First-principles data

Within GGA-PBEsol, Co<sub>9</sub>CuTiW (R3m, no. 160) (uniaxial strain ∥ [1-100]: +0.75%) is found to have a lattice constant a of 5.046 angstrom, a c-axis lattice parameter of 18.21 angstrom, a volumetric mass density of 10.29 g/cm³, an average nearest-neighbor distance ⟨d<sub>NN</sub>⟩ of 2.461 angstrom, a distance from tungsten to the closest atom in its first coordination shell of 2.454 angstrom and a longest W bond length in the first coordination shell of 2.552 angstrom.
GeSn<sub>4</sub>Te<sub>5</sub> (I4, no. 79) ((001)-plane biaxial strain: +2%) was studied in r²SCAN, where its lattice constant a equals 10.16 angstrom, its c-axis lattice parameter equals 6.374 angstrom, its volumetric mass density equals 5.984 g/cm³, its average nearest-neighbor distance ⟨d<sub>NN</sub>⟩ equals 2.954 angstrom, its distance from tellurium to the closest atom in its first coordination shell equals 2.758 angstrom and its longest Te bond length in the first coordination shell equals 3.616 angstrom.
Within HSE, C<sub>2</sub>Lu<sub>2</sub>N<sub>4</sub>O (C2/c, no. 15) ((001)-plane biaxial strain: -1%) is found to have a lattice constant a of 12.52 angstrom, a cell length b of 5.726 angstrom, a c-axis lattice parameter of 5.793 angstrom, a volumetric mass density of 7.338 g/cm³, an average nearest-neighbor distance ⟨d<sub>NN</sub>⟩ of 1.563 angstrom and a distance from nitrogen to the closest atom in its first coordination shell of 1.218 angstrom.
In<sub>3</sub>La<sub>3</sub>Si (Imm2, no. 44) was studied in GGA-PBEsol, where its lattice constant a equals 4.475 angstrom, its cell length b equals 4.499 angstrom, its c-axis lattice parameter equals 19.86 angstrom, its volumetric mass density equals 6.557 g/cm³ and its average nearest-neighbor distance ⟨d<sub>NN</sub>⟩ equals 2.926 angstrom.
HfNi<sub>2</sub>Ru<sub>4</sub>Zn (Amm2, no. 38) ((001)-plane biaxial strain: -2.25%) was studied in r²SCAN, where its lattice constant a equals 4.205 angstrom, its cell length b equals 5.330 angstrom, its c-axis lattice parameter equals 9.575 angstrom, its volumetric mass density equals 11.85 g/cm³, its average nearest-neighbor distance ⟨d<sub>NN</sub>⟩ equals 2.527 angstrom and its distance from hafnium to the closest atom in its first coordination shell equals 2.592 angstrom.
Within r²SCAN, V2Cr3 (I4/mmm) (-1% biaxial strain in the (001) plane) is found to have a lattice constant a of 2.846 angstrom, a c-axis lattice parameter of 14.54 angstrom, a volumetric mass density of 7.271 g/cm³, an average nearest-neighbor distance ⟨d<sub>NN</sub>⟩ of 2.455 angstrom, a distance from vanadium to the closest atom in its first coordination shell of 2.479 angstrom and a longest V bond length in the first coordination shell of 2.894 angstrom.
IrCo8 (I4/mmm) (at 4 GPa) was studied in GGA-PBEsol, where its lattice constant a equals 7.415 angstrom, its c-axis lattice parameter equals 3.493 angstrom, its volumetric mass density equals 11.47 g/cm³, its average nearest-neighbor distance ⟨d<sub>NN</sub>⟩ equals 2.414 angstrom, its distance from cobalt to the closest atom in its first coordination shell equals 2.400 angstrom and its longest Co bond length in the first coordination shell equals 2.538 angstrom.
OS<sub>8</sub> (Pca2<sub>1</sub>, no. 29) (at 2 GPa) was studied in r²SCAN+D3(BJ), where its lattice constant a equals 12.66 angstrom, its cell length b equals 7.752 angstrom, its c-axis lattice parameter equals 7.556 angstrom, its volumetric mass density equals 2.441 g/cm³, its average nearest-neighbor distance ⟨d<sub>NN</sub>⟩ equals 1.889 angstrom and its distance from sulfur to the closest atom in its first coordination shell equals 1.481 angstrom. Measurements on OS8 (Pca21) find a = 13.197, b = 7.973, c = 8.096 Å (diffraction, on the paper's own axes). Measurements on OS8 (Pca21) at ambient pressure find a density of 2.13 g/cm³.
Within HSE, CaF<sub>4</sub>Sr (P4/mmm, no. 123) ((001)-plane biaxial strain: -2%) is found to have a lattice constant a of 3.902 angstrom, a c-axis lattice parameter of 17.21 angstrom, a volumetric mass density of 3.872 g/cm³, an average nearest-neighbor distance ⟨d<sub>NN</sub>⟩ of 2.413 angstrom, a distance from strontium to the closest atom in its first coordination shell of 2.464 angstrom and a longest Sr bond length in the first coordination shell of 2.466 angstrom.
Within r²SCAN, Cu3AsS4 (P-43m) (+1% biaxial strain in the (111) plane) is found to have a lattice constant a of 5.280 angstrom, a volumetric mass density of 4.443 g/cm³, an average nearest-neighbor distance ⟨d<sub>NN</sub>⟩ of 2.276 angstrom, a distance from sulfur to the closest atom in its first coordination shell of 2.273 angstrom, a longest S bond length in the first coordination shell of 2.314 angstrom and a (111) out-of-plane strain of -0.760 %. In the lab, unstrained Cu3AsS4 (enargite, Pmn21) shows a density of 4.37 g/cm³.
Within r²SCAN, Ge<sub>4</sub>Ir<sub>3</sub> (R-3m, no. 166) is found to have a lattice constant a of 3.856 angstrom, a c-axis lattice parameter of 27.22 angstrom, a volumetric mass density of 12.32 g/cm³ and an average nearest-neighbor distance ⟨d<sub>NN</sub>⟩ of 2.482 angstrom.
SiH2Br2 (C2/c) (at 2 GPa) was studied in HSE06+D3, where its lattice constant a equals 12.93 angstrom, its cell length b equals 4.327 angstrom, its c-axis lattice parameter equals 15.00 angstrom, its volumetric mass density equals 3.213 g/cm³, its average nearest-neighbor distance ⟨d<sub>NN</sub>⟩ equals 1.761 angstrom and its distance from bromine to the closest atom in its first coordination shell equals 2.205 angstrom.
Ag<sub>12</sub>In<sub>3</sub>Ni (P4/mmm, no. 123) (uniaxial strain ∥ [001]: -1.2%) was studied in r²SCAN, where its lattice constant a equals 4.199 angstrom, its c-axis lattice parameter equals 16.00 angstrom, its volumetric mass density equals 9.989 g/cm³, its average nearest-neighbor distance ⟨d<sub>NN</sub>⟩ equals 2.870 angstrom, its distance from nickel to the closest atom in its first coordination shell equals 2.759 angstrom and its longest Ni bond length in the first coordination shell equals 2.969 angstrom.
Within r²SCAN+D3(BJ), C<sub>8</sub>O<sub>4</sub>Se<sub>2</sub> (Pnnm, no. 58) is found to have a lattice constant a of 4.035 angstrom, a cell length b of 8.895 angstrom, a c-axis lattice parameter of 11.56 angstrom, a volumetric mass density of 2.545 g/cm³ and an average nearest-neighbor distance ⟨d<sub>NN</sub>⟩ of 1.347 angstrom. As measured, it has a = 4.155, b = 8.943, c = 11.601 Å (crystal structure determination, on the paper's own axes).
CoTe (P4/nmm, no. 129) was studied in rVV10, where its lattice constant a equals 3.779 angstrom, its c-axis lattice parameter equals 6.120 angstrom, its volumetric mass density equals 7.086 g/cm³ and its average nearest-neighbor distance ⟨d<sub>NN</sub>⟩ equals 2.505 angstrom. Experiment gives CoTe (hexagonal, P63/mmc) a density of 8.8 g/cm³ (298 K).
Ca4FeNi2C5 (C2/m) (+3% biaxial strain in the (001) plane) was studied in GGA-PBEsol (remark: not the ground state), where its lattice constant a equals 11.31 angstrom, its cell length b equals 3.846 angstrom, its c-axis lattice parameter equals 9.471 angstrom, its volumetric mass density equals 3.471 g/cm³, its average nearest-neighbor distance ⟨d<sub>NN</sub>⟩ equals 1.893 angstrom and its distance from calcium to the closest atom in its first coordination shell equals 2.535 angstrom.